Calculated properties

Q: What does r²SCAN give for Tl2GaGe3SiBO12 (space group I-4)?
A: The incompressibility is 51 GPa.

Q: What does Boltzmann transport at a constant relaxation time (r²SCAN's bands fitted to HSE06's, with spin-orbit coupling) give for Ba3AsN (space group P63/mmc) (temperature: 600, bands: hse06, doping: 19)?
A: The thermoelectric power from the band structure alone for 10¹⁹ holes/cm³ at 600 K is 283 μV/K, the m*_cond (10¹⁹ holes/cm³, 600 K) is 0.47 m_e, the Fermi surface complexity factor at a hole concentration of 10¹⁹ cm⁻³ and 600 K is 0.9, the maximum p-type power factor at 600 K (τ = 10 fs) is 10.8 μW/(cm K²), the (S²σ)_max for hole doping along the highest-PF axis (CRTA, τ = 10 fs, T = 600 K) is 18.4 μW/(cm K²) and the peak σS² along the most favourable axis relative to σS² along the least favourable axis at equal p-type doping (600 K) is 2.8.

Q: What does r²SCAN+D4 give for Bi3SbS6 (space group C2/m)?
A: The enthalpy of formation is -0.35 eV/atom.

Q: What does r²SCAN+U give for Li3UF6 (space group P21/m)?
A: The mean atomic volume is 10.8 Å³ per atom.

Task: estimate the r²SCAN result for the (20-1) surface of TiTaB2 (space group P21/m).
Answer: surface energy γ 3.55 J m-2

Task: estimate the r²SCAN, of the electrons alone, at long wavelengths result for KBaTiNbO6 (space group Pm).
Answer: linear birefringence 0.100 and refraction index 2.262

Q: What does r²SCAN give for A15 Mo3Si?
A: The mean atomic volume is 14.6 Å³ per atom.
As measured, it has a volume of 14.64 Å³/atom (diffraction).

Task: estimate the r²SCAN+rVV10 result for CdZnSb4 (space group P212121).
Answer: mean atomic volume 32.9 Å³ per atom

Q: What does HSE06 give for Al4SnGeTe2 (space group I-42m)?
A: The calculated VBM–CBM gap is 1.06 eV.

Q: What does PBEsol give for hexagonal VB2?
A: The phonon contribution to the resistivity at T = 300 K along the best-conducting axis is 6.16 μΩ·cm, the ρ_max/ρ_min over crystal directions is 1.33, the phonon contribution to the electrical resistivity at 77 K (Ziman formula) is 0.28 μΩ·cm, the phonon-limited (1/ρ)(dρ/dT) at T = 300 K is 0.497 % per K, the Drude scattering time τ at 300 K is 17.4 fs and the DFT-PBEsol intraband plasma frequency is 6.18 eV.

Task: estimate the derived from AMSET without the carriers' screening of phonons (r²SCAN's bands fitted to HSE06's, with spin-orbit coupling), and from the phonons' Boltzmann equation (r²SCAN) result for BaCu2O4 (space group I41/a) (temperature: 300).
Answer: peak n-type ZT at 900 K with the lattice thermal conductivity scaled from 300 K 0.19

Task: estimate the r²SCAN result for Ti3BeB5 (space group P-62m).
Answer: density ρ 4.30 g/cm3, E_hull (compound itself excluded from the hull) 18 meV per atom, E_coh 6.38 eV/atom and Fermi-level density of states 0.20 per eV per atom